DFT results

InAlAsP in Pmm2 by GGA-PBEsol → calculated lowest direct bandgap 1.045 eV
NaHP2O6 in R32 by GGA-PBEsol → mh* (harmonic average over directions) 2.190 m₀
BaSrHf2O6 in Imm2, fixed BaSrTi2O6 cell by GGA-PBEsol → CBM effective mass 0.59 m₀
wurtzite GaSb by PET-OMAD-S (machine-learned potential) → bulk modulus 48 GPa [measured: GaSb (F-43m): bulk modulus 56 GPa (polycrystal, 298 K)]
Ag by r2SCAN meta-GGA → bulk modulus 105 GPa [measured: bulk modulus 101.2 GPa (single crystal, from literature single-crystal elastic constants)]
SrPbSn2Se6 in P4/mmm by LAK (remark: doubtful: it includes the strain energy of another functional's geometry) → formation enthalpy -0.36 eV/atom
BP in P63/mmc by DFT-LDA → volume 15.4 Å^3/atom [measured: BP (F-43m): volume 11.77 Å³/atom (diffraction)]
Bi2FeAlO6 in Amm2 by r2SCAN meta-GGA (remark: not the ground state) → calculated bandgap 0.00 eV
Sn5S3Te2 in R-3m by SevenNet-l3i5 (machine-learned potential) → volume 27.7 Å^3/atom
In2Hf2O7 in C2/m by HSE06@PBE → calculated lowest direct bandgap 4.254 eV
β-NiAl, at p = 4 GPa by DFT-LDA → D(E) averaged from about 0.2 eV below to about 0.2 eV above EF 0.386 states/eV per atom, average Fermi velocity 7.677 10⁵ m/s
LaScNb2O8 in I-4 by GGA-PBE → cell length a 5.236 Å, c-axis length 11.15 Å, density 5.406 g/cm^3, average nearest-neighbour interatomic distance 1.954 Å
α-BeCl2 in Ibam, under uniaxial strain of +4.5% in the [001] direction, other dimensions fixed by PBE0@PBE → calculated bandgap 8.55 eV
Hf2ZrTiO8 in Pmm2 by HSE06 hybrid DFT → calculated bandgap 3.88 eV
CaHgOS in P6_3mc, +0.8% (0001) biaxial strain by SevenNet-0 (machine-learned potential) → lowest optical phonon frequency at Γ (imaginary shown as negative) 27.81 cm⁻¹
In4NAsSb2 in R3m by DFT-LDA → formation enthalpy 0.11 eV/atom
Nb2WMoSe8 in Imm2, -4.5% (010) biaxial strain by PBE+D3(BJ) → longest Nb bond length in the first coordination shell 2.560 Å, perpendicular strain ε⊥ along the (010) normal 1.905 %
TaMo3N4 in R-3m by r2SCAN+rVV10 → D(E) averaged from about 0.2 eV below to about 0.2 eV above EF 0.618 states/eV per atom
LiAg2Al in Fm-3m by GGA-PBEsol → cell length a 6.250 Å, density 6.792 g/cm^3, average nearest-neighbour interatomic distance 2.706 Å [measured: a = 6.316 Å (diffraction)]
TaAs2 in I4/mmm by PBE+D3(BJ) → density 11.23 g/cm^3, average nearest-neighbour interatomic distance 2.762 Å, cell length a 3.394 Å, c-axis length 8.493 Å, ⟨dNN⟩ (Ta site, 8-fold coordination) 2.768 Å [measured: TaAs2 (NbAs2 type, C2/m): density 10.34 g/cm³ (X-ray density, X-ray diffraction)]
Ba2Hf2O5S in I4/mmm, [110] axis strained uniaxially by -1.5% by GGA-PBE → calculated lowest direct bandgap 2.083 eV
ferroelectric LiNbO3 in R3c, [1-100] axis strained uniaxially by +1% by GGA-PBE (remark: doubtful) → mh* (harmonic average over directions) 2.090 m₀
AlIn3P4 in P-43m by optB88-vdW → calculated lowest direct bandgap 1.183 eV [measured: AlIn3P4 (alloy, P63mc): band gap 2.05 eV (nanostructure, 300 K, cathodoluminescence)]
YAl4BN6 in P3m1 by GGA-PBEsol → volume 10.8 Å^3/atom